Simulation summary

r²SCAN gives rhombohedral CsLi₂Sn₂Tl₂ in No. 166 a volume per atom of 30.8 Å³/atom.
r²SCAN gives hexagonal Ba₃FeO₉Ru₂ in No. 194 a crystal density of 6.71 g/cm³, a decomposition energy (negative if stable) of -33 meV/atom, a cohesive energy of 5.42 eV atom⁻¹ and a DOS at the Fermi level of 0.20 per eV per atom.
r²SCAN gives tetragonal CoNiTa₄ in No. 97 a calculated band gap Eg of 0.00 eV.
r2SCAN+rVV10 gives trigonal Cd₃Cl₁₂La₂ in No. 147 (no spin) a K0 of 35 GPa.
HSE gives rhombohedral BaO₃Ti a calculated band gap Eg of 3.96 eV. In the lab, BaO3Ti (tetragonal, P4mm) shows a band gap of 3.26 eV (298 K).
r²SCAN gives orthorhombic GeRhSc in No. 62 a volume per atom of 16.6 Å³/atom.
GGA-PBE gives monoclinic HN₂P in No. 5 a magnetization M of 0.00 μB/atom.
r²SCAN gives the (111) surface of Y3Al in Pm-3m a workfunction of 3.49 eV.
r2SCAN+rVV10 predicts that KPO2F2 in I41 has a volume per atom of 14.8 Å³/atom. In experiments on KPO2F2 (Pnma), the volume is 15.87 Å³/atom (diffraction).
HSE gives orthorhombic S₃ScY in No. 62 a calculated min. direct gap of 2.95 eV, a crystal density of 3.60 g/cm³ and a decomposition energy (negative if stable) of 22 meV/atom. In the lab, S3ScY (orthorhombic, Pna21) shows a density of 3.63 g/cm³ (single crystal, X-ray density).
r²SCAN gives K2C3O7 in C2 a magnetization M of 0.00 μB/atom.
HSEsol gives CsTlTiO3 in P21 a magnetization M of 0.00 μB/atom.
r2SCAN+U gives orthorhombic Cl₃CoTl in No. 62 a volume per atom of 23.5 Å³/atom.
r²SCAN gives tetragonal B₂Ru₂Zn in No. 141 a K0 of 213 GPa.
HSE06+D3 gives orthorhombic ClOSc in No. 59 a volume per atom of 17.9 Å³/atom.
r2SCAN+rVV10 predicts that monoclinic AgBi₅Ca₅Mn₂ in No. 5 has a largest altermagnetic splitting between spin-up and spin-down bands of 0.15 eV, an average altermagnetic (AM) splitting of opposite-spin bands of 0.033 eV and an energy of the lowest non-altermagnetic order relative to the lowest altermagnetic order of 4.2 meV per magnetic atom.